Computed values

Crystal	Space group	Theory	Remark	Result	measured
Eu6TeO12	R-3	r²SCAN	-	maximum local moment m_max 5.95 Bohr magnetons; volume magnetization μ0M 1.53 T; E(lowest non-FM order) − E(FM) 7 meV per magnetic atom	-
CmC₆	#63	r²SCAN	-	maximum local moment m_max 6.39 Bohr magnetons; volume magnetization μ0M 0.00 T; unsigned degree of spin polarisation at EF 0.00 %; E(lowest non-FM order) − E(FM) -35 meV per magnetic atom	-
Mn₂Pt₆B	#225	r²SCAN	the magnetic order is undecided	maximum local moment m_max 4.33 Bohr magnetons; volume magnetization μ0M 0.86 T; unsigned degree of spin polarisation at EF 1 %; E(lowest non-FM order) − E(FM) 1 meV per magnetic atom	-
PbGd₈O₁₃	#166	r²SCAN	-	maximum local moment m_max 6.84 Bohr magnetons; volume magnetization μ0M 0.00 T; E(lowest non-FM order) − E(FM) -5 meV per magnetic atom	-
ordered ErW₀.₁₂₅Mo₀.₈₇₅O₃	#14	r2SCAN+U	4f moments left out	maximum local moment m_max 1.68 Bohr magnetons; volume magnetization μ0M 0.00 T; E(lowest non-FM order) − E(FM) -54 meV per magnetic atom	-
Fe₂GaB₂	#63	r²SCAN	-	maximum local moment m_max 2.08 Bohr magnetons; volume magnetization μ0M 0.00 T; unsigned degree of spin polarisation at EF 0.00 %; E(lowest non-FM order) − E(FM) -14 meV per magnetic atom	-
FeNi2	P-3m1	r²SCAN	-	maximum local moment m_max 2.90 Bohr magnetons; volume magnetization μ0M 1.50 T; unsigned degree of spin polarisation at EF 65 %; E(lowest non-FM order) − E(FM) 22 meV per magnetic atom	FeNi2 (alloy, Fm-3m): saturation moment per atom = 1.444 μB (2 K, SQUID)
BiFeCl₄	#126	r2SCANh	-	maximum local moment m_max 3.48 Bohr magnetons; volume magnetization μ0M 0.00 T; E(lowest non-FM order) − E(FM) -4 meV per magnetic atom	-
Fe₂PtSi	#216	r²SCAN	-	maximum local moment m_max 3.05 Bohr magnetons; volume magnetization μ0M 1.28 T; unsigned degree of spin polarisation at EF 12 %; E(lowest non-FM order) − E(FM) 114 meV per magnetic atom	-
ZrMnAl	#63	r²SCAN	-	maximum local moment m_max 3.42 Bohr magnetons; volume magnetization μ0M 0.00 T; unsigned degree of spin polarisation at EF 0.00 %; E(lowest non-FM order) − E(FM) -67 meV per magnetic atom	-
LaNb₇Cr₁₆	#215	r²SCAN	-	maximum local moment m_max 2.10 Bohr magnetons; volume magnetization μ0M 0.00 T; unsigned degree of spin polarisation at EF 0.00 %; E(lowest non-FM order) − E(FM) -31 meV per magnetic atom	-
Ca₆Nb₃₄C₃₉	#87	r²SCAN	the magnetic order is undecided	maximum local moment m_max 0.03 Bohr magnetons; volume magnetization μ0M 0.01 T; unsigned degree of spin polarisation at EF 1 %	-